cubic SrTiO$_3$
functional: HSE06+D3
isotropic modulus of rigidity: 134 GPa
orientation-averaged Young's modulus: 329 GPa
isotropic Poisson ratio ν: 0.232
c$_{11}$: 388 GPa
c$_{12}$: 114 GPa
c$_{13}$: 114 GPa
experimental value: shear modulus = 115 GPa, Young's modulus = 285 GPa, Poisson's ratio = 0.23, C11 = 316 GPa (cubic, single crystal, 298 K, adiabatic), C12 = 105 GPa (cubic)

InI (No. 63)
functional: GGA-PBEsol
unit cell dimension a: 4.738 Å
lattice constant b: 12.449 Å
c: 4.690 Å
experimental value: a = 4.763, b = 12.781, c = 4.909 Å (diffraction, on the paper's own axes)

Ti2AlC MAX phase (P63/mmc)
functional: MS2
isotropic modulus of rigidity: 126 GPa
orientation-averaged Young's modulus: 293 GPa
isotropic Poisson ratio ν: 0.168
c$_{11}$: 327 GPa
c$_{12}$: 63.5 GPa
c$_{13}$: 63.1 GPa
experimental value: shear modulus = 119 GPa (MAX phase, hexagonal), Young's modulus = 277 GPa (polycrystal, ultrasonic speeds of sound), Poisson's ratio = 0.19 (polycrystal, ultrasonic speeds of sound)

ErAu2 (I4/mmm)
functional: r²SCAN+rVV10
unit cell dimension a: 3.660 Å
c: 8.900 Å
experimental value: a = 3.665, c = 8.932 Å (CaC2 type)

gamma'-Bi$_2$MoO$_6$
functional: B3LYP
remark: it relaxed far from the starting structure
calculated energy band gap: 4.50 eV
experimental value: Bi2MoO6 (Pca21): optical gap = 2.77 eV (indirect-gap Tauc analysis, UV-Vis DRS Tauc plot)

filled skutterudite LaRu$_4$Sb$_{12}$
functional: vdW-DF2
E$_f$: -0.18 eV per atom

PrRu4P12 (Im-3, no. 204)
functional: optB86b-vdW
isotropic modulus of rigidity: 102 GPa
orientation-averaged Young's modulus: 255 GPa
isotropic Poisson ratio ν: 0.246
c$_{11}$: 304 GPa
c$_{12}$: 99.4 GPa
c$_{13}$: 99.4 GPa

SiP2O7 (Pa-3)
functional: HSEsol
calculated direct gap E$_g$^dir: 8.07 eV

rock-salt BaSe
functional: PET-OMat, harmonic, on a structure that the potential relaxed and DFT didn't
long-wavelength transverse optical (TO) phonon frequency: 99.0 cm-1
experimental value: zone-centre TO phonon = 100 cm⁻¹

hauerite (MnS$_2$)
functional: r²SCANh
calculated direct gap E$_g$^dir: 2.27 eV

brucite Mg(OH)$_2$ (No. 164)
functional: r²SCANh
V/N: 8.0 Å^3/atom
experimental value: volume = 8.20 Å³/atom (diffraction)

farringtonite Mg$_3$(PO$_4$)$_2$, r²SCAN-relaxed geometry
functional: RPA
E$_f$: -2.88 eV per atom
experimental value: formation enthalpy = -3745.1 kJ/mol (farringtonite, 298.15 K)